* BaNiBr$_6$ (space group No. 166): WC D(E) averaged from about 0.2 eV below to about 0.2 eV above E$_F$ 0.390 states/eV per atom
* V4Cu5O12 (space group C2/c): r2SCAN+rVV10 heat of formation -1.79 eV per atom
* IrSiP (space group No. 31), (010)-plane biaxial strain: +1.5%: r²SCAN length of lattice vector a 2.910 angstrom, lattice parameter b 5.238 angstrom, lattice parameter c 6.108 angstrom, density 8.963 g/cc, mean NN distance 2.328 angstrom, shortest Si–neighbor distance in the first coordination shell 2.303 angstrom
* RuAl$_2$ (space group No. 70), (001)-plane biaxial strain: -1%: optB86b-vdW (remark: doubtful: the gap is so narrow that the bands may be crossed or inverted) theoretical bandgap energy 0.02 eV [measured: unstrained RuAl2 (Fddd): band gap = 0.3 eV (polycrystal, 95% dense, Arrhenius fit of resistivity above 500 K)]